DFT results

crystal; symmetry; system; measured; theory; free-carrier plasma frequency ωp [eV]
Nb4C2SCl2; R3m; wavelength: 1240, thickness: 10; -; r²SCAN+rVV10, from the optical spectrum; 4.36
3R-calcium disilicide; -; -; -; r²SCAN+rVV10, from the optical spectrum; 2.15
MoRhB; Pnma; -; -; r²SCAN, from the optical spectrum; 2.99
CaPt2Al2; P4/nmm, No. 129; -; -; r²SCAN, from the optical spectrum; 4.10
Sr2TaO4; I4/mmm, No. 139; -; -; r²SCAN+rVV10, from the optical spectrum; 3.11
Sn3TaS8; P-3m1, No. 164; wavelength: 633, thickness: 200; -; PBEsol, from the optical spectrum; 2.07
RbPt2B2; C2/m, No. 12; wavelength: 633, thickness: 10; -; PBEsol, from the optical spectrum; 3.29
PdNb2Te6; C2/m, No. 12; -; -; r²SCAN+rVV10, from the optical spectrum; 1.94
PdInPb; F-43m, No. 216; -; -; r²SCAN, from the optical spectrum; 7.15
SrHg2; P6/mmm, No. 191; -; -; r²SCAN, from the optical spectrum; 4.63
YNiGa4Ge2; R-3m; -; -; r²SCAN+rVV10, from the optical spectrum; 3.81
LiTi2O4; Imm2, No. 44; wavelength: 633, thickness: 200; -; PBEsol, from the optical spectrum; 3.08
MgPd2Ga; Fm-3m, No. 225; -; -; r²SCAN, from the optical spectrum; 7.81
Ca2N (dicalcium nitride); R-3m, No. 166; -; plasma energy = 2.78 eV (Drude-Lorentz fit to reflectivity); r²SCAN+rVV10, from the optical spectrum; 2.82
KSrTa2O6; P4/mmm, No. 123; wavelength: 633, thickness: 10; -; PBE, from the optical spectrum; 3.78
NaTe3; P4/nmm; -; -; r²SCAN+rVV10, from the optical spectrum; 5.69
Rh4As; Cmmm, No. 65; -; -; r²SCAN, from the optical spectrum; 4.26
TiRh7; Fm-3m; -; -; r²SCAN, from the optical spectrum; 7.11
RaInSn4; P6/mmm, No. 191; -; -; r²SCAN+rVV10, from the optical spectrum; 6.42
InZrS2; P-3m1; -; -; r²SCAN, from the optical spectrum; 3.98
Mg4In4Sn; I4/mmm; -; -; r²SCAN, from the optical spectrum; 7.83
YRuPO; P4/nmm; wavelength: 633, thickness: 10; -; r²SCAN, from the optical spectrum; 2.93
ScNbB4; P6/mmm, No. 191; wavelength: 633, thickness: 10; -; r²SCAN, from the optical spectrum; 4.40
Rb6SeI; Amm2, No. 38; wavelength: 633, thickness: 10; -; r²SCAN, from the optical spectrum; 1.96